Formula	Symmetry	Case	Functional	Calculated lowest direct bandgap [eV]	measured
Ge4N8SiSn	R3m	-	HSE06@PBE	3.212	-
gallium orthophosphate	I-4	-	r2SCAN meta-GGA	5.838	GaPO4 (P3121): band gap 7.1 eV
TiO2	P42/mnm	on the lattice of SnO2	GW (G0W0@PBE)	2.655	unstrained TiO2 (rutile, P42/mnm): smallest direct gap 3.2 eV
chalcopyrite-type zinc tin diphosphide	-	+1.5% uniaxial strain along [001]	PBE+D3(BJ)	0.827	unstrained ZnSnP2 (I-42d): band gap 1.45 eV (298 K)
cubic argentous oxide	Pn-3m	-	HSE06 hybrid DFT	1.090	band gap 1.2 eV
Br2CdCsI	P4/mmm	-	r2SCAN meta-GGA	1.230	-
As2Ge2Te5	P-3m1	-	DFT (PBE)	0.391	-
potassium aluminum tetrafluoride	I-4m2	-	GW (G0W0@PBE)	10.73	-